- SnGeSeTe [#160]: PET-OMAD-S (machine-learned potential) single-crystal elastic constant C44 33.26 GPa, ν_VRH 0.247, isotropic aggregate V_P 3.379 km s⁻¹, v_t (polycrystal) 1.959 km s⁻¹, Debye temperature from elastic wave velocities 217.5 K
- α-SnS [Pnma], (010) surface, 8.1 Å film: DFT (PBE) electron affinity χ 4.00 eV; vs observed: SnS (Pnma): electron affinity 3.65 eV (single crystal, 300 K, XPS and IPES)
- Ba2LaCu2TaO8 [#123], neutral H at an interstitial site, 28-atom simulation cell: DFT (PBE) D(E) averaged from about 0.4 eV below to about 0.4 eV above E_F 0.169 states/eV per atom
- PtS2 [#164], free-standing 2D crystal, 2-layer slab: HSEsol calculated band-gap energy 1.36 eV; vs observed: PtS2 (1T layered, P-3m1): band gap 1.03 eV (few layers, film, 3.8 nm, 77 K, STS)